When TaCuAl4 (P4/mmm) is calculated with MACE-MPA-0 (machine-learned potential) (remark: without LO-TO splitting), the highest-frequency Γ mode without LO–TO splitting is 303 cm-1.
We ran HLE17 on SiO2 (Ibam) (at 6 GPa) and found that its theoretical smallest valence-to-conduction band gap at the same k-point is 6.664 eV. As measured, SiO2 (P42/mnm) at ambient pressure has an optical gap of 8.75 eV (single crystal, 290 K, optical absorption threshold).
We ran SCAN on ZnAgAl2 (P4/mmm) and found that its electronic density of states near the Fermi level (within about 0.2 eV) is 0.317 states/eV per atom.
We ran PBE0 on SrCaSe4 (C2) (remark: doubtful: it includes the strain energy of another functional's geometry) and found that its SrSe2–CaSe2 mixing energy (C2/c endmembers as reference) is 2.361 meV per atom.
We ran r²SCAN+D3(BJ) on Ac2SeSBr2 (P-4m2) (+1% biaxial strain in the (001) plane) (remark: without LO-TO splitting) and found that its highest-frequency Γ mode without LO–TO splitting is 215 cm-1.
When Li2LaAlO4 (I-42m) (+0.8% biaxial strain in the (110) plane) is calculated with HSE06, the theoretical VBM–CBM gap is 6.6 eV.
When PdNiCuSi (I-4m2) is calculated with PBEsol, the in-plane ρ0 × λ (⊥ c) is 11.15 10⁻¹⁶ Ω m² and the ρλ along the c-axis is 5.972 10⁻¹⁶ Ω m².
We ran HSE06 on Sn2PbO6 (Cm) and found that its cell volume per atom is 13 Å^3/atom.